Computed values

BeCd3Se2Te2 (space group Pmm2) | AM05 | hole effective mass (harmonic mean over directions): 0.187 m₀ | median optical transition energy: 4.540 eV
Sr4AuIn3 (space group Pmm2) | DFT-PBEsol (remark: doubtful: it relaxed to a cell whose proportions differ from the given one's by over 8%) | ΔE_f: -0.5 eV/atom
Mn2FeNi6 (space group C2/m) | SevenNet-0 (machine-learned potential) | wavenumber of the lowest-lying optical phonon at the Brillouin zone centre (negative if imaginary): 96.44 cm⁻¹
Zn2MoO4 (space group C2/c) | DFT-r2SCAN | b: 10.92 Å | c-axis length: 4.791 Å | density: 5.195 g/cm3 | average nearest-neighbor distance ⟨d_NN⟩: 1.863 Å | angle between the a and c axes of the conventional cell: 115.2 degrees | shortest Mo–X distance (X in the first shell): 1.772 Å
GaIn3TeSe3 (space group Cm) | rev-vdW-DF2 | energy per atom referenced to the Pm-ordered phase with 39% unlike pairs: 1.805 meV per atom
L10 MnPt | DFT-PBEsol (remark: doubtful: the run may have ended in a false, metastable or unconverged electronic or spin state) | N(E) within ~0.4 eV of E_F: 0.650 states/eV per atom | highest spin magnetic moment among all atomic sites: 3.351 Bohr magnetons; vs measured: ordered moment 4.3 μB (for Mn, neutron diffraction)
Ga7As6Sb (space group R3m) | DFT-PBEsol | volume: 24 Å³ per atom
Nb3TaAsP3 (space group Cm) | optB88-vdW | N(E) within ~0.2 eV of E_F: 0.145 states/eV per atom
PbMg2Cl6 (space group P-31m), biaxially strained by +3% in the (0001) plane | DFT-HSE06 | calculated minimum direct band gap: 5.143 eV | E(ε) − E(0): 8.236 meV per atom | half-trace of the in-plane stress tensor (compression negative): 1.750 GPa
scheelite gadolinium(III) arsenate | r2SCANh | volume: 12 Å³ per atom
PtRu2W (space group Amm2), biaxially strained by -1% in the (001) plane | mBEEF | N(E) within ~0.2 eV of E_F: 0.635 states/eV per atom | E(ε) − E(0): 4.950 meV per atom | half-trace of the in-plane stress tensor (compression negative): -5.477 GPa
Cu3Se2 (space group R32) | DFT-PBEsol | calculated band-gap energy: 0.0 eV
TiHfMgO5 (space group Cmc21), +2.4% biaxial strain in (001), no Poisson relaxation | MACE-MPA-0 (machine-learned potential) | E(ε) − E(0): 15.57 meV per atom | half-trace of the in-plane stress tensor (compression negative): 7.763 GPa
MgHf3C (space group Pm-3m) | DFT-HSE06 | N(E) within ~0.2 eV of E_F: 0.332 states/eV per atom
Sb2GaP3 (space group Immm) | DFT-PBEsol | wavenumber of the lowest-lying optical phonon at the Brillouin zone centre (negative if imaginary): -84.62 cm⁻¹
L12 GaFe3 | WC | N(E) within ~0.2 eV of E_F: 0.586 states/eV per atom | average Fermi velocity: 2.541 10⁵ m/s | spin polarization near the Fermi level: 2.61 % | highest spin magnetic moment among all atomic sites: 2.256 Bohr magnetons | magnetocrystalline anisotropy energy (positive for an easy axis): 0.000 meV per atom | K_u: 0.000 MJ/m³; vs measured: GaFe3 (Fm-3m): ordered moment 2.5 μB (for Fe)